First-principles data

KMg4Sb3 (R-3m) | HSEsol | calculated band gap 1.14 eV
Li2MgSi (lithium magnesium silicide) (F-43m, cubic) | HSE06 hybrid DFT | calculated band gap 0.48 eV
intermetallic Hf3Mn2Ag (P4/mmm, tetragonal), at 15 GPa | HSEsol | calculated band gap 0.00 eV
MnZnF4 (manganese zinc fluoride) (P-1, triclinic) | r²SCANh (remark: not the ground state) | calculated band gap 3.12 eV
wurtzite AlAs (P63mc, hexagonal), +2% uniaxial strain parallel to [0001] | PBE0@PBE | calculated band gap 2.87 eV [experiment: unstrained AlAs (F-43m): band gap 2.16 eV]
CaLaPd2As2 (calcium lanthanum palladium arsenide) (P-3m1, trigonal), ε_biax = -2.25% in the (0001) plane, all other strains zero | r2SCAN meta-GGA | calculated band gap 0.00 eV
C6H6N2O2Te (P-1, triclinic), at 0.5 GPa | DSH | calculated band gap 4.08 eV
MgSiAsP (C2), C2 order | DFT (PBEsol) | calculated band gap 1.03 eV
intermetallic VZnGa (P63/mmc, hexagonal), at 1.5 GPa | HSE06 hybrid DFT | calculated band gap 0.00 eV
HfTe (hafnium telluride) (P4/nmm, tetragonal) | HSE06+D3(BJ) (remark: doubtful: it relaxed to a cell whose proportions differ from the given one's by over 8%) | calculated band gap 0.00 eV
HfH2S2 (C2/m, monoclinic) | HSE06+D3(BJ) | calculated band gap 2.10 eV
ordered NaAuSe0.5S2.5 (C2, monoclinic) | revM11 | calculated band gap 7.12 eV
intermetallic Sr2PtPdPb4 (Amm2, orthorhombic) | vdW-DF-C09 | calculated band gap 0.00 eV
LaCN2Cl (P21/m, monoclinic), ε_biax = -2.4% in the (001) plane | vdW-DF | calculated band gap 3.38 eV
NbIrCo2 (Amm2) | optB88-vdW | calculated band gap 0.00 eV
IrCuC4 (Cmmm), on the lattice of IrCuO4 | HISS | calculated band gap 0.00 eV
HfMoZr4N6 (Pm), +2.4% uniaxial strain along [001], other dimensions held | HSE06 hybrid DFT | calculated band gap 0.00 eV
antiperovskite Cr3SnN | HSE12 | calculated band gap 0.00 eV
intermetallic VCo (Pm-3m, cubic) | v2-sregTM | calculated band gap 0.00 eV
Ni3Co4Pt3 (P3m1) | PBEsol+DMFT | calculated band gap 0.00 eV
ZrS2 (zirconium sulfide), two-dimensional crystal | HSE06 hybrid DFT | calculated band gap 2.08 eV
ErAlB2O6 (R-3, rhombohedral) | r²SCANh | calculated band gap 5.28 eV
Cu2GeSSe2 (Cmc21), +2.25% shear strain between [100] and [010] | r²SCAN0 | calculated band gap 1.97 eV
NpSi2 (neptunium silicide) (C2/c, monoclinic) | DFT (PBEsol) | calculated band gap 0.00 eV
ordered Cd0.75Mg0.25Se (R3m, rhombohedral) | HSE06 hybrid DFT | calculated band gap 1.81 eV
CrSn2O6 (P42/mnm), -2.4% uniaxial strain along [110] | WC | calculated band gap 0.00 eV
intermetallic MgScRhPt (P42/mmc, tetragonal) | HSE12s | calculated band gap 0.00 eV
BaTi2AlO6 (barium titanium aluminum oxide) (Cm, monoclinic), +2% uniaxial strain parallel to [001] | HSE06 hybrid DFT | calculated band gap 1.82 eV
MgGeAs2 (I-42d), -1.2% biaxial strain in the (100) plane | HSE06 hybrid DFT | calculated band gap 1.60 eV
SiCl2F3I (Cmce, orthorhombic), at 1 GPa | HSE06+D3(BJ) | calculated band gap 3.44 eV
K2CdSiS4 (I-42m, tetragonal), in the Ag2CdSiS4 lattice | DFT-LDA | calculated band gap 1.62 eV
Ca2MnSbO6 (C2/m, monoclinic), strained +1.2% in shear between [001] and [010] | r²SCANh (remark: not the ground state) | calculated band gap 2.03 eV